DFT results

- cubic TiHfNbIr (F-43m, cubic): SevenNet-0 (machine-learned potential) compression modulus 193 GPa
- rhombohedral PbGe3 (R-3m, rhombohedral): HSE06 calculated energy band gap 0.00 eV
- hcp Cd: LDA atomic volume 20.0 Å^3/atom; vs expt.: volume = 21.59 Å³/atom (diffraction)
- triclinic CaMgTl2BrCl5 (P1, triclinic): r2SCAN (remark: doubtful: the cells may differ in a second way, such as a distortion that only some of them made, so their differences needn't come from the stated change) atomic volume 27.5 Å^3/atom
- monoclinic V2Al3 (C2/m, monoclinic): PBEsol density of states within about 0.2 eV of the Fermi energy 0.402 states/eV per atom
- tetragonal Ti3FeAl4 (P4/mmm, tetragonal): vdW-DF-C09 calculated energy band gap 0.00 eV
- tetragonal Mg5CdZn2O8 (P4/mmm, tetragonal), under an applied pressure of 5 GPa: G0W0+BSE n_BSE(589 nm) 1.928
- tetragonal Sc3Ru2Pt (P4/mmm, tetragonal): SevenNet-0 (machine-learned potential) C44 28.40 GPa, Poisson's ratio (Voigt–Reuss–Hill average) 0.403, longitudinal sound velocity vl (polycrystalline) 4.796 km/s, transverse acoustic velocity vT in polycrystalline form 1.930 km/s, Debye temperature derived from elastic moduli 253.0 K
- MgB2SiO6 (R-3): PBEsol (remark: doubtful) orientationally averaged effective hole mass (harmonic average) 1.384 m0
- In4Ga2N3As3 (P3m1): PBEsol lowest zone-center optical phonon frequency (negative if imaginary) 23.80 cm-1
- Pt3In (I4/mmm): MACE-MPA-0 (machine-learned potential) (remark: without LO-TO splitting) highest Γ-point phonon frequency 161 cm-1
- rhombohedral Ba2SrH3O3Br3 (R3, rhombohedral), under uniaxial strain of +2% in the [11-20] direction, other dimensions fixed: PBEsol strain energy 1.628 meV atom⁻¹, applied uniaxial stress (σ > 0 for tension) 1.258 GPa
- Zr4GaSi (I422): PBEsol lowest zone-center optical phonon frequency (negative if imaginary) 115.6 cm-1
- Ba4SbTe2I (I4/mmm): PBEsol atomic volume 42.3 Å^3/atom
- cubic Mn3ZnC (Pm-3m, cubic), (110)-plane biaxial strain: +2.4%, cell clamped out of plane: PBEsol (remark: doubtful) strain energy 8.468 meV atom⁻¹
- MgSbO2F (P21/m), +2% uniaxial strain along [001]: HSE06 calculated min. direct gap 4.839 eV